DFT results

Calculations on the (11-20) wurtzite mercury selenide surface (slab thickness = 4.3 Å) with PBEsol yield a calculated band gap of 1.41 eV. Experiment gives bulk HgSe (F-43m) a band gap of 0.0 eV (zero-gap material).
Calculations on the (100) rutile-type iridium oxide surface (slab thickness = 6.8 Å) with PBEsol yield a work function of 6.33 eV.
Calculations on the (110) surface of rock-salt NaCl (Fm-3m) (10.0 Å film) with HSE06@PBE yield a calculated band gap of 5.52 eV. In the lab, bulk NaCl (Fm-3m) shows an optical gap of 7.9 eV (lowest absorption peak).
Calculations on the (001) θ-alumina surface (slab thickness = 22.0 Å) with HSE06@PBE yield an electron affinity of 3.33 eV. Measurements on Al2O3 (phase not stated) find an electron affinity of 1.92 eV.